Q: What does r²SCAN give for Cu3ScAl4O12 in Im-3?
A: The G-modulus is 151 GPa and the Young's modulus is 374 GPa.

Q: What does r²SCAN give for orthorhombic V2CrBC2 in Cmcm?
A: The G-modulus is 225 GPa and the Young's modulus is 544 GPa.

Q: What does r²SCAN give for half-Heusler TiNiSn?
A: The G-modulus is 76.5 GPa and the Young's modulus is 194 GPa.
Measurements on it find a shear modulus of 67.5 GPa (half-Heusler, isotropic polycrystal, printed as c44, RUS) and a Young's modulus of 171.6 GPa.

Q: What does r²SCAN give for tetragonal Ni5Zn3Al2 in P4/mmm?
A: The G-modulus is 56 GPa and the Young's modulus is 151 GPa.

Task: estimate the r2SCAN+rVV10 result for SnCl2F2 in I4/mmm.
Answer: G-modulus 17 GPa and Young's modulus 43 GPa

Task: estimate the r²SCAN result for trigonal Pd3Sn7Sb2 in P-3m1.
Answer: G-modulus 20 GPa and Young's modulus 56 GPa

Task: estimate the r²SCAN result for tetragonal MgTa2Si2 in P4/mbm.
Answer: G-modulus 98 GPa and Young's modulus 244 GPa

Task: estimate the r2SCAN+rVV10 result for tetragonal RbAlF4 in I4/mcm.
Answer: G-modulus 28 GPa and Young's modulus 72 GPa